r2SCAN predicts that NiPdAg₄ (Pmmm, #47) (in the unit cell of PtPdAg₄) (remark: without LO-TO splitting) has a maximum zone-center phonon frequency (no LO-TO splitting) of 168 1/cm. PET-MAD-S 1.6 (machine-learned potential) predicts that Mg4ZnTe5 (R3m) (remark: without LO-TO splitting) has a maximum zone-center phonon frequency (no LO-TO splitting) of 298 1/cm. HSE06 gives Cu₃InSb₂ (I4/mmm, #139) (remark: without LO-TO splitting) a maximum zone-center phonon frequency (no LO-TO splitting) of 215 1/cm. PBEsol predicts that BaMg₄Pb₂Si (P4/mmm, #123) (remark: without LO-TO splitting) has a maximum zone-center phonon frequency (no LO-TO splitting) of 256 1/cm. LDA gives In₃AlPAs₃ (R3m, #160) (remark: without LO-TO splitting) a maximum zone-center phonon frequency (no LO-TO splitting) of 363 1/cm. PET-MAD-S 1.6+D3(BJ) (machine-learned potential) gives MgSe (R3m, #160) (remark: without LO-TO splitting) a maximum zone-center phonon frequency (no LO-TO splitting) of 324 1/cm. HSE06 predicts that rock-salt InP ((110) in-plane biaxial strain of +0.5%) (remark: without LO-TO splitting) has a maximum zone-center phonon frequency (no LO-TO splitting) of 154 1/cm. In experiments on unstrained InP (zinc blende, F-43m), the highest zone-centre phonon is 305 cm⁻¹ (single crystal, 300 K, Raman scattering). HSE06+D3(BJ) gives IO₂F (Cc, #9) ((010) in-plane biaxial strain of +1%) (remark: doubtful: it relaxed to a cell whose proportions differ from the given one's by over 8%; without LO-TO splitting) a maximum zone-center phonon frequency (no LO-TO splitting) of 922 1/cm. PET-OMat-S (machine-learned potential) gives Mo₈NbW (P1̄, #2) (in the unit cell of Mo₈CrW) (remark: without LO-TO splitting) a maximum zone-center phonon frequency (no LO-TO splitting) of 282 1/cm. PBEsol predicts that Cs₄Br₂IClF₄ (Amm2, #38) (remark: without LO-TO splitting) has a maximum zone-center phonon frequency (no LO-TO splitting) of 333 1/cm. r2SCAN predicts that AgPb₂Br₅ (C2/c, #15) (under an applied pressure of 1 GPa) (remark: without LO-TO splitting) has a maximum zone-center phonon frequency (no LO-TO splitting) of 139 1/cm. PET-OMAD-S (machine-learned potential) predicts that Pb₂Si₃Ge₅ (R3m, #160) (remark: without LO-TO splitting) has a maximum zone-center phonon frequency (no LO-TO splitting) of 367 1/cm. LDA gives Ta2Si (P-3m1) (-3% biaxial strain in the (10-10) plane) (remark: without LO-TO splitting) a maximum zone-center phonon frequency (no LO-TO splitting) of 444 1/cm. r2SCAN gives AlGaN₂ (Pmn2₁, #31) (remark: without LO-TO splitting) a maximum zone-center phonon frequency (no LO-TO splitting) of 737 1/cm. HSE06 gives ZnInGaTe4 (I-4) (remark: without LO-TO splitting) a maximum zone-center phonon frequency (no LO-TO splitting) of 221 1/cm. PET-OMAD-S (machine-learned potential) gives Hf2SiGe (Amm2) (remark: without LO-TO splitting) a maximum zone-center phonon frequency (no LO-TO splitting) of 340 1/cm. rVV10 gives MoWSe₄ (P6̄m2, #187) (remark: without LO-TO splitting) a maximum zone-center phonon frequency (no LO-TO splitting) of 330 1/cm. HSE06 gives LaAu₂Zn₂ (I4/mmm, #139) (remark: without LO-TO splitting) a maximum zone-center phonon frequency (no LO-TO splitting) of 158 1/cm. HSE06 gives CaLiSb (I4/mmm, #139) (remark: without LO-TO splitting) a maximum zone-center phonon frequency (no LO-TO splitting) of 305 1/cm. HSE06 gives CaInVF₆ (P312, #149) (remark: without LO-TO splitting) a maximum zone-center phonon frequency (no LO-TO splitting) of 504 1/cm. r2SCAN gives PdFe₈ (I4/mmm, #139) (remark: without LO-TO splitting) a maximum zone-center phonon frequency (no LO-TO splitting) of 316 1/cm. r2SCAN gives RhPt (R3̄m, #166) (remark: without LO-TO splitting) a maximum zone-center phonon frequency (no LO-TO splitting) of 235 1/cm. r2SCAN predicts that VMoSi₂C₄ (P3m1, #156) (under an applied pressure of 4 GPa) (remark: without LO-TO splitting) has a maximum zone-center phonon frequency (no LO-TO splitting) of 811 1/cm. r²SCAN+D3(BJ) predicts that HgSbP (Cm, #8) (remark: without LO-TO splitting) has a maximum zone-center phonon frequency (no LO-TO splitting) of 355 1/cm. r2SCAN predicts that LuRhPtAu (Pmmm, #47) (in the unit cell of ScRhPtAu) (remark: without LO-TO splitting) has a maximum zone-center phonon frequency (no LO-TO splitting) of 195 1/cm. PBEsol predicts that t-HfO₂ ((110) in-plane biaxial strain of -1.5%) (remark: without LO-TO splitting) has a maximum zone-center phonon frequency (no LO-TO splitting) of 686 1/cm. Experimentally, unstrained HfO2 (P21/c) has a highest zone-centre phonon of 773 cm⁻¹ (Raman scattering). PBEsol predicts that NiInCu₂ (I4̄m2, #119) (remark: without LO-TO splitting) has a maximum zone-center phonon frequency (no LO-TO splitting) of 233 1/cm. r2SCAN gives anhydrite (CaSO₄) (Cmcm, #63) (remark: without LO-TO splitting) a maximum zone-center phonon frequency (no LO-TO splitting) of 1152 1/cm. In the lab, it shows a highest zone-centre phonon of 1160 cm⁻¹ (Raman). EAM (force field) gives Mg₂AuCu (Fm3̄m, #225) (remark: without LO-TO splitting) a maximum zone-center phonon frequency (no LO-TO splitting) of 270 1/cm. r2SCAN gives Hf₃Ge₃N₈ (R3̄m, #166) ((112̄0) in-plane biaxial strain of +1.5%) (remark: without LO-TO splitting) a maximum zone-center phonon frequency (no LO-TO splitting) of 846 1/cm. PET-OMat-S (machine-learned potential) predicts that TiCoCuIn (F4̄3m, #216) (remark: without LO-TO splitting) has a maximum zone-center phonon frequency (no LO-TO splitting) of 219 1/cm. PBEsol gives ScZrSnN (P-6m2) (remark: without LO-TO splitting) a maximum zone-center phonon frequency (no LO-TO splitting) of 507 1/cm.